First-principles data

formula  symmetry  functional  mean atomic volume [Å^3/atom]  experiment
Bi2Se2S  Pnma  r2SCAN+D4  28  -
orthorhombic Bi5O7I  -  r2SCAN+rVV10  19  volume 19.24 Å³/atom (diffraction)
Mo2 O14 Ta2 W1  R-3m  r2SCAN+rVV10  15  -
InGaTe2  Pbca  r2SCAN+rVV10  33  -
In2 Mg1 N2  P63/mmc  r2SCAN meta-GGA  15  -
beta-BaZn2As2  I4/mmm  r2SCANh  23  BaZn2As2 (Pnma): volume 23.19 Å³/atom (diffraction)
As1 Ni1 Sb1  P213  r2SCAN meta-GGA  18  -
Cs2LuYSi2S8  P21  r2SCAN meta-GGA  27  -
Ac1 Ir15 La15 O48 Tl1  P1  r2SCANh  13  -
Cs2 Pd3 Rh1 Te6  R-3m  r2SCAN+rVV10  32  -
Os2Be2AlSi  C2  r2SCAN meta-GGA  12  -
I8 Mg2 Sb4 Si1  P3m1  r2SCAN+rVV10  37  -
Ge1 Hf1 Pt1  Pnma  r2SCAN meta-GGA  17  -
Ga2 Hf1 Se3 Te1  P3m1  r2SCAN+rVV10  27  -
Ba1 Cu1 S3 Y1  Cmcm  r2SCAN meta-GGA  23  -
Fe5 N6 Si1  C2  r2SCAN meta-GGA  11  -